Calculated properties

According to optB86b-vdW, AlInO₃ (Pm3̄m) (lattice fixed to that of LaAlO₃) has a D(E) averaged from about 0.2 eV below to about 0.2 eV above EF of 0.319 states/eV per atom.

At the WC level, Fe2PtNi (Pmm2) (-1.5% biaxial strain in the (010) plane) shows a D(E) averaged from about 0.2 eV below to about 0.2 eV above EF of 0.870 states/eV per atom, a mean Fermi speed of 3.062 10⁵ m/s, a spin polarization near EF of -41.62 % and a largest on-site spin moment of 2.608 μ_B.

According to revPBE, In₂CdLi (F4̄3m) (remark: doubtful) has a D(E) averaged from about 0.2 eV below to about 0.2 eV above EF of 0.496 states/eV per atom and a mean Fermi speed of 9.822 10⁵ m/s.

According to DFT-PBE, VTi₂CN₂ (P3̄m1) (remark: doubtful) has a D(E) averaged from about 0.2 eV below to about 0.2 eV above EF of 0.474 states/eV per atom.

At the DFT-PBE level, AlMnSc₂O₆ (P4/mmm) (pressure: 8 GPa) shows a D(E) averaged from about 0.2 eV below to about 0.2 eV above EF of 0.320 states/eV per atom, a spin polarization near EF of -56.76 % and a largest on-site spin moment of 2.227 μ_B.

At the DFT-PBEsol level, HfZrVN3 (P3m1) (-0.8% biaxial strain in the (0001) plane) (remark: doubtful) shows a D(E) averaged from about 0.2 eV below to about 0.2 eV above EF of 0.484 states/eV per atom, a strain energy of 1.876 meV atom⁻¹ and a mean biaxial stress (tension positive) of -3.637 GPa.

According to WC, BiTi₂LaO₆ (R32) has a D(E) averaged from about 0.2 eV below to about 0.2 eV above EF of 0.410 states/eV per atom.

According to DFT-PBEsol, Al₂RuMo₅ (P4̄m2) ((110)-plane biaxial strain: +1.6%) (remark: doubtful) has a D(E) averaged from about 0.2 eV below to about 0.2 eV above EF of 0.611 states/eV per atom.

According to optB86b-vdW+U, WTaO₄ (Cmmm) (pressure: 5 GPa) has a D(E) averaged from about 0.2 eV below to about 0.2 eV above EF of 0.471 states/eV per atom.

At the DFT-PBEsol level, MnCdO₂ (R3̄m) (+2.4% (0001) biaxial strain, out-of-plane dimension fixed) (remark: doubtful) shows a D(E) averaged from about 0.2 eV below to about 0.2 eV above EF of 0.156 states/eV per atom and a spin polarization near EF of 85.04 %.

At the DFT-PBEsol level, MnAuP (P6̄2m) shows a D(E) averaged from about 0.2 eV below to about 0.2 eV above EF of 0.757 states/eV per atom, a spin polarization near EF of -31.58 % and a largest on-site spin moment of 3.339 μ_B.

According to DFT (r2SCAN), Ni2MnIn (Fm-3m) has a D(E) averaged from about 0.2 eV below to about 0.2 eV above EF of 0.722 states/eV per atom, a mean Fermi speed of 4.300 10⁵ m/s, a spin polarization near EF of -52.14 % and a largest on-site spin moment of 3.811 μ_B. Measurements on it find an ordered moment of 3.7 μB (for Mn, 15 K, XMCD).

According to DFT-PBEsol, NiCoNa₂O₄ (P3̄m1) has a D(E) averaged from about 0.2 eV below to about 0.2 eV above EF of 0.405 states/eV per atom, a spin polarization near EF of 73.77 % and a largest on-site spin moment of 0.772 μ_B.

At the DFT-PBE level, SnFeBa₂O₆ (Fm3̄m) (remark: doubtful) shows a D(E) averaged from about 0.2 eV below to about 0.2 eV above EF of 0.155 states/eV per atom and a spin polarization near EF of 98.67 %.

According to DFT-PBE, HfMoSeTe3 (P3m1) (+1% biaxial strain in the (0001) plane) has a D(E) averaged from about 0.2 eV below to about 0.2 eV above EF of 0.248 states/eV per atom.

According to DFT-PBEsol, CoMo₂ (Fm3̄m) (pressure: 4.5 GPa) has a D(E) averaged from about 0.2 eV below to about 0.2 eV above EF of 1.231 states/eV per atom.